{"formula": "Ru2NiAl3", "sg": "P4/mmm", "case": "-0.8% uniaxial strain along [001]", "xc": "r2SCAN", "lattice parameter a [angstrom]": 2.984, "cell length c [angstrom]": 8.612, "mass per unit volume [g cm⁻³]": 7.403, "⟨d_NN⟩ [angstrom]": 2.538, "shortest Al nearest-neighbour distance [angstrom]": 2.524, "largest Al–ligand distance in the first coordination shell [angstrom]": 2.984}
{"formula": "intermetallic Fe₃Ni₅", "sg": "R3̄m, no. 166", "case": "-1.6% (0001) biaxial strain", "xc": "PBEsol", "lattice parameter a [angstrom]": 2.428, "cell length c [angstrom]": 48.96, "mass per unit volume [g cm⁻³]": 9.186, "⟨d_NN⟩ [angstrom]": 2.428, "shortest Ni nearest-neighbour distance [angstrom]": 2.428, "largest Ni–ligand distance in the first coordination shell [angstrom]": 2.488}
{"formula": "intermetallic Co₃NiIn₁₂", "sg": "Amm2, no. 38", "xc": "r2SCAN", "lattice parameter a [angstrom]": 7.134, "unit-cell parameter b [angstrom]": 9.637, "cell length c [angstrom]": 9.614, "mass per unit volume [g cm⁻³]": 8.106, "⟨d_NN⟩ [angstrom]": 2.596, "shortest Co nearest-neighbour distance [angstrom]": 2.572}
{"formula": "Sr2Pd2Al", "sg": "Fdd2", "case": "-1% biaxial strain in the (001) plane", "lab value": "Sr2Pd2Al (Fdd2): a = 10.415, b = 15.582, c = 6.044 Å (293 K, diffraction, on the paper's own axes)", "xc": "r2SCAN", "lattice parameter a [angstrom]": 10.31, "unit-cell parameter b [angstrom]": 15.54, "cell length c [angstrom]": 6.106, "mass per unit volume [g cm⁻³]": 5.635, "⟨d_NN⟩ [angstrom]": 2.781, "shortest Pd nearest-neighbour distance [angstrom]": 2.528}